DFT results

Formula, Symmetry, Case, experimental value, Method, Result
Al2NP, P3m1, "(11-20) surface, 5.2 Å film", -, DFT-HSE06, electron affinity 3.6 eV
TiNiGe, Pnma, -, "a = 6.244, b = 3.747, c = 7.147 Å (powder, experimental cell quoted from ICSD 53862, on the paper's own axes), density 7.11 g/cm³ (NiTiSi type, 293 K, X-ray density, X-ray diffraction)", DFT-r2SCAN, lattice constant a 6.230 Å; lattice constant b 3.727 Å; lattice constant c 7.096 Å; density 7.224 g/cm³; mean distance to the nearest neighbour 2.437 Å; shortest distance between two atoms 2.353 Å